With r2SCAN+rVV10, we obtain for Li₂In₅As₃Te₄ (Cmc2₁, no. 36) a compression modulus of 38 GPa. With r2SCAN+rVV10, we obtain for silver beryllium tin telluride (Ag₂BeSnTe₄) (I4̄2m, no. 121) a compression modulus of 48 GPa. Calculations on Y₃SiC (Cmcm, no. 63) with DFT-r2SCAN yield a compression modulus of 85 GPa. Calculations on barium magnesium germanide (Ba₅Mg₁₉Ge₁₂) (P6̄2m, no. 189) with DFT-r2SCAN yield a compression modulus of 49 GPa. With r2SCAN+rVV10, we obtain for potassium lanthanum indium telluride (K₂La₅In₂Te₆) (R3̄m, no. 166) a compression modulus of 37 GPa. With r2SCAN+rVV10, we obtain for InAlP2 (P41212) a compression modulus of 72 GPa. Calculations on Sr(NO3)2 (Pa-3) with r2SCAN+rVV10 yield a compression modulus of 41 GPa. Measurements on Sr(NO3)2 (Pa-3) find a bulk modulus of 33.7 GPa (at 293 K). Calculations on strontium bismuth oxide (SrBi₂O₆) (P3̄1m, no. 162) with DFT-r2SCAN yield a compression modulus of 83 GPa. With DFT-r2SCAN, we obtain for barium strontium fluoride (BaSrF₄) (P4/mmm, no. 123) a compression modulus of 67 GPa. Calculations on Li3Zn14Ni13Si2O32 (C2/m) with r2SCAN+U yield a compression modulus of 183 GPa. With r2SCAN+rVV10, we obtain for HfSiSe (I4/mmm, no. 139) a compression modulus of 59 GPa. Calculations on YZn12 (I4/mmm) with DFT-r2SCAN yield a compression modulus of 95 GPa. Calculations on NaBa₃PS₃Br₄ (P6₃, no. 173) with r2SCAN+rVV10 yield a compression modulus of 23 GPa. Calculations on the Ti-Mn-Fe compound Ti₂MnFe (Fm3̄m, no. 225) with DFT-r2SCAN yield a compression modulus of 53 GPa. Calculations on TeS (P3₂21, no. 154) with r2SCAN+rVV10 yield a compression modulus of 20 GPa. Calculations on zirconium tantalum silicide (Zr₂TaSi₂) (Immm, no. 71) with DFT-r2SCAN yield a compression modulus of 156 GPa. With r2SCAN+rVV10, we obtain for MgAs₂O₆ (P3̄1m, no. 162) a compression modulus of 157 GPa. With DFT-r2SCAN, we obtain for NaSrTiTaN₄ (P4/nmm, no. 129) a compression modulus of 113 GPa. Calculations on potassium erbium copper sulfide (KEr₂CuS₄) (Cmcm, no. 63) with DFT-r2SCAN yield a compression modulus of 61 GPa. Calculations on Ba₃NTe (Cmcm, no. 63) with DFT-r2SCAN yield a compression modulus of 22 GPa. With DFT-r2SCAN, we obtain for GeV₂O₄ (Fd3̄m, no. 227) a compression modulus of 193 GPa. Calculations on Mg₂SnGe₅Se₁₂ (P312, no. 149) with DFT-r2SCAN yield a compression modulus of 25 GPa. Calculations on thallium vanadium oxide (TlV₃O₉) (C2/c, no. 15) with DFT-r2SCAN yield a compression modulus of 27 GPa. With r2SCAN+rVV10, we obtain for γ-In₂Se₃ a compression modulus of 28 GPa. Experiment gives In2Se3 (P61) a bulk modulus of 28.2 GPa (powder, synchrotron X-ray diffraction to 3 GPa). With DFT-r2SCAN, we obtain for ruthenium zinc hydride (RuZn₂H₆) (R3̄, no. 148) a compression modulus of 34 GPa. With DFT-r2SCAN, we obtain for the Y-Pd compound Y₃Pd₂ (R3̄, no. 148) a compression modulus of 71 GPa. With DFT-r2SCAN, we obtain for Sc₃Zr₄CuSi₅AsS₅ (Cmcm, no. 63) a compression modulus of 110 GPa. Calculations on hafnium aluminum carbide (Hf₃Al₃C₅) (P6₃/mmc, no. 194) with DFT-r2SCAN yield a compression modulus of 213 GPa. Calculations on the Ca-Mg-Cd compound CaMg₂Cd₆ (Immm, no. 71) with r2SCAN+rVV10 yield a compression modulus of 47 GPa. With DFT-r2SCAN, we obtain for Cd2SeS (I41/amd) a compression modulus of 76 GPa. With r2SCAN+U, we obtain for La2CoHfO6 (C2/m) a compression modulus of 153 GPa. Calculations on aluminum nitride (Al₂N) (R3m, no. 160) with DFT-r2SCAN yield a compression modulus of 137 GPa.